compound  symmetry  case  method  remark  calculated E_g [eV]  measured
BaO2SSn  P4/mmm, no. 123  10 GPa  PBEsol  -  0.00  -
zincblende gallium arsenide  F-43m, no. 216  shear strain of +4.5% between the [110] and [001] directions  GW (G₀W₀@PBE)  -  0.82  unstrained GaAs (F-43m): band gap 1.5 eV (300 K)
molybdenum disulfide  -  two-dimensional crystal, lattice parameters set to MoSe2 values  HSE06@PBE  doubtful: the step to a band edge, which was taken from another method's bands, may not hold here  1.53  -
Sb2SSeTe  R3m  +1.5% biaxial strain in the (0001) plane, other dimensions held  B3LYP  doubtful: the step to a band edge, which was taken from another method's bands, may not hold here  1.09  -
ordered In0.2Ga0.4Al0.4As  I-4m2, no. 119  biaxially strained by +2% in the (001) plane  PBE+D3(BJ)  -  0.48  -
Mg2SnSiN4  I-4  -  HSE06  -  3.43  -
FeB-type hafnium monosilicide  -  uniaxially strained by +2% along [100]  LAK  -  0.00  -
PbV3  P63/mmc, no. 194  -  rSCAN  -  0.00  PbV3 (A15, Pm-3n): band gap 0 eV (a metal, no gap)
yttrium niobate  P-4m2, no. 115  -  LDA (VWN)  -  1.65  YNbO4 (C2/c): optical gap 4.1 eV (absorbance spectrum)
Sc2InGaO6  Cm  -1.5% uniaxial strain along [010]  PBE  -  3.26  -
O6TeW  P4mm, no. 99  -  revTPSS  -  1.05  -
Ge2InSbTe5  Cm, no. 8  -  HSE06  -  0.00  -
CGe3  P-4m2, no. 115  shear strain of +1.2% between the [100] and [001] directions  PBE  -  0.00  -
ordered Ba0.5Ca0.5F2  R-3m, no. 166  -  PBE  -  6.59  -
aluminum vanadate  I-4m2, no. 119  -  PBE  -  0.56  -
HfZr2TiO8  I-42m  +1.5% uniaxial strain along [100]  PBEsol  -  3.36  -
ordered ZnSn0.5Si0.25Ge0.25N2  P1, no. 1  biaxially strained by -3% in the (001) plane  PBE0@PBE  -  3.25  -
AsClLi6O5  F-43m, no. 216  under biaxial strain of +2.25% in the (001) plane, other dimensions fixed  PBEsol  -  3.64  -
SnSi2  P-3m1  on the lattice of GeSi2  r2SCAN  -  0.00  -
ordered ZnGe0.5Si0.5N2  Pc, no. 7  -  HSE06@PBE  -  3.94  -
LuO8Si2Ta  I-4, no. 82  -  HSE06@PBE  -  5.37  -
MoSeTe  P-6m2  -0.75% biaxial strain in the (0001) plane  LDA  -  0.49  -
ordered In0.5Ga1.5O3  Cm, no. 8  under uniaxial strain of -3% in the [001] direction, other dimensions fixed  PBE  -  1.44  In0.5Ga1.5O3 (alloy, monoclinic beta-Ga2O3 type (dominant), C2/m): band gap 4.55 eV (film)
BaPt5  P6/mmm, no. 191  under biaxial strain of +1.5% in the (0001) plane, other dimensions fixed  PBE  -  0.00  -